First-principles data

Q: What does r²SCAN give for KGaH4 in Cmcm?
A: The cell volume per atom is 17.3 Å^3/atom.
In experiments on KGaH4 (Pnma), the volume is 15.26 Å³/atom (diffraction).

Task: estimate the r²SCAN result for orthorhombic BeCO₃ in #20.
Answer: cell volume per atom 9.5 Å^3/atom

Task: estimate the r2SCAN+U result for orthorhombic VO₂ in #31.
Answer: cell volume per atom 9.9 Å^3/atom
When VO2 (P21/c) is measured, the volume is 9.79 Å³/atom (diffraction).

Task: estimate the r²SCAN result for BaSr5O6 in Cmmm.
Answer: cell volume per atom 17.9 Å^3/atom

Q: What does GGA-PBE give for tetragonal SrV₂P₂ in #139?
A: The cell volume per atom is 18.4 Å^3/atom.

Q: What does r²SCAN give for TcF4 in Cmce?
A: The cell volume per atom is 13.0 Å^3/atom.

Q: What does r²SCAN give for rhombohedral Cu₃ScO₆ in #166?
A: The cell volume per atom is 14.5 Å^3/atom.

Task: estimate the GGA-PBE result for tetragonal La₅Pt₂Pb in #140.
Answer: cell volume per atom 30.4 Å^3/atom

Task: estimate the r²SCAN result for trigonal Sc₄Ag₂ZnSn₂ in #164.
Answer: cell volume per atom 21.1 Å^3/atom

Task: estimate the rev-vdW-DF2 result for orthorhombic InOBr in #59.
Answer: cell volume per atom 21.7 Å^3/atom

Q: What does r²SCAN give for trigonal Li₂IrF₆ in #162?
A: The cell volume per atom is 10.4 Å^3/atom.

Task: estimate the r²SCAN result for diaspore (AlO(OH)) in Pnma.
Answer: cell volume per atom 7.3 Å^3/atom
As measured, it has a volume of 7.38 Å³/atom (diffraction).